Q: What does HISS give for V3Se [I-42m, #121] (+4.5% uniaxial strain parallel to [001])?
A: The computed band gap is 0.00 eV.

Task: estimate the PBEsol+DMFT result for double perovskite Ba2FeMoO6 [Fm-3m] (-2.4% biaxial strain in the (110) plane, other dimensions held).
Answer: max. long-lived d moment (PM state) 4.702 Bohr magnetons and largest instantaneous d-shell magnetic moment 4.732 Bohr magnetons

Q: What does HSE06+D3(BJ) give for VMoWReSe8 [Pmm2]?
A: The ΔE_f is -0.60 eV atom⁻¹.

Experimentally, unstrained Ti3Ir (Pm-3n) has a band gap of 0 eV (a metal, no gap).
Q: What does DFT-HSE06 give for A15 Ti3Ir (+2.25% uniaxial strain parallel to [110])?
A: The computed band gap is 0.00 eV.